Benchmark for C24H12B2N4S4 (P-1)

Volume: calculated: HSE06+D3(BJ) 12.25 Å³/atom; r2SCAN+rVV10 11.88 Å³/atom; rVV10 12.09 Å³/atom; DFT (LDA) 11.22 Å³/atom; r2SCAN+D3(BJ) 12.16 Å³/atom; PBEsol+D3(BJ) 11.5 Å³/atom; vdW-DF3-opt1 11.69 Å³/atom; r2SCAN+D4 12.29 Å³/atom | expt.: 12.65 Å³/atom (173 K, diffraction); 12.53 Å³/atom (173 K, diffraction)